DFT results

r²SCAN run on cubic HfO2 finished: mean atomic volume = 10.8 Å³/atom; vs measured: volume = 11.15 Å³/atom (diffraction)